Computed values

crystal	space group	system	theory	result	measured
calcium fluoride	Fm-3m, #225	-	r²SCAN+rVV10	shear modulus 45 GPa; Young's modulus 117 GPa	shear modulus 42.5 GPa (fluorite), Young's modulus 110 GPa
cobalt rhodite	Fd-3m, #227	-	r²SCAN+U	shear modulus 61 GPa; Young's modulus 167 GPa	-
elpasolite Rb2NaYF6	Fm-3m	-	r2SCAN	volume 17.2 Å³ per atom	volume 17.59 Å³/atom (diffraction)
hafnium silicon selenide	P4/nmm, #129	-	r2SCAN	energy of formation -1.11 eV per atom	-
LiSi3P3	Pmc21, #26	-	r2SCAN	energy of formation -0.28 eV per atom	-
ScMgIn	P63/mmc	-	r2SCAN	volume 22.1 Å³ per atom	-
eta-carbide Al2NiTi3C	-	-	r2SCAN	calculated band gap 0.00 eV	-
η-Co3W3N	-	(100)-oriented surface	r2SCAN	surface energy 2.72 J/m²	-